DFT results

When Mn4S3Te (Cm) (on the lattice of Cd4S3Te) is calculated with HSE06, the net spin moment is 2.50 μB/atom.
When B2Fe3Mn (Fmm2) is calculated with PBEsol, the net spin moment is 0.90 μB/atom.
When CoFeO3 (R3c) is calculated with PBEsol, the net spin moment is 0.00 μB/atom.
We ran HSE06 on Ag2MnPbTe4 (I-42m) (on the lattice of Ag2HgPbTe4) and found that its net spin moment is 0.62 μB/atom.
We ran r2SCAN on F6MnSn (R-3) (remark: not the ground state) and found that its net spin moment is 0.62 μB/atom.
When Al4Co4TaTi (Cmmm) is calculated with HISS, the net spin moment is 0.68 μB/atom.
Experiment gives Ni0.75Pt0.25 (alloy) a saturation moment per atom of 0.44 μB. We ran SOGGA on Ni3Pt (R-3m) and found that its net spin moment is 0.58 μB/atom.
When titanium(IV) telluride (I4/mmm) is calculated with r2SCAN+SOC, the net spin moment is 0.46 μB/atom.
We ran LDA on Cu3HfMnZn (R3m) (remark: not the ground state) and found that its net spin moment is 0.43 μB/atom.
We ran PBEsol on CaF5Ti (C2/c) and found that its net spin moment is 0.14 μB/atom.
When MnPt (P4/mmm) (+2.25% biaxial strain in the (110) plane) is calculated with PBEsol+SOC, the net spin moment is 0.00 μB/atom.
We ran r2SCAN on AuFr2I6Mo (Fm-3m) and found that its net spin moment is 0.30 μB/atom.
We ran LDA on AlB2-type chromium diboride (P6/mmm) (+2.25% biaxial strain in the (11-20) plane, other dimensions held) and found that its net spin moment is 0.39 μB/atom.
When Mn2O6Ti (P-31m) is calculated with LDA (VWN) (remark: not the ground state), the net spin moment is 0.67 μB/atom.
We ran MS-PBEl on GaNi2Pd (P4/mmm) and found that its net spin moment is 0.24 μB/atom.
We ran HSE06 on CoF6Rb (R-3m) and found that its net spin moment is 0.25 μB/atom.
Experiment gives unstrained Fe3Si (Fm-3m) a saturation moment per atom of 1.2 μB (saturation magnetization). When gupeiite (triiron silicide) (-2.4% uniaxial strain along [001], other dimensions held) is calculated with LDA, the net spin moment is 0.95 μB/atom.
We ran MGGAC on BiVZr (I4/mmm) and found that its net spin moment is 0.25 μB/atom.
When Br2ClCr (P1) is calculated with rVV10, the net spin moment is 0.75 μB/atom.
When Cr3N (P-6m2) is calculated with r2SCAN-L, the net spin moment is 0.28 μB/atom.
We ran AM05 on LiLa2RuO6 (P21/c) (remark: not the ground state) and found that its net spin moment is 0.30 μB/atom.
When CuGeF6 (P-1) is calculated with HISS, the net spin moment is 0.12 μB/atom.
When CoMnZn4 (P4/mmm) is calculated with HSE06 (remark: doubtful: the run may have ended in a false, metastable or unconverged electronic or spin state), the net spin moment is 0.97 μB/atom.
We ran r2SCAN+rVV10 on Mg3O4V (P2/c) and found that its net spin moment is 0.00 μB/atom.
We ran PBEsol on FeGeOsRh (F-43m) and found that its net spin moment is 1.00 μB/atom.
We ran LDA on CuNi2W (I-4m2) (on the lattice of WPtNi2) and found that its net spin moment is 0.00 μB/atom.
We ran AM05 on CoO6Sn2Zn (R3) and found that its net spin moment is 0.30 μB/atom.
We ran PBEsol on MnS2Sc2Se2 (P1) and found that its net spin moment is 0.71 μB/atom.
We ran HISS on CoNiPd2 (P4/mmm) (remark: doubtful: it relaxed to a cell whose proportions differ from the given one's by over 8%) and found that its net spin moment is 0.94 μB/atom.
When Fr2I5MoO (I4mm) is calculated with HSE06 (remark: not the ground state), the net spin moment is 0.11 μB/atom.
When Br4GaMoO (C2) (on the lattice of MoGaOCl4) is calculated with rVV10, the net spin moment is 0.14 μB/atom.
We ran PBEsol on CrGaMn2 (Fm-3m) (-1.2% biaxial strain in the (001) plane) (remark: doubtful) and found that its net spin moment is 0.26 μB/atom.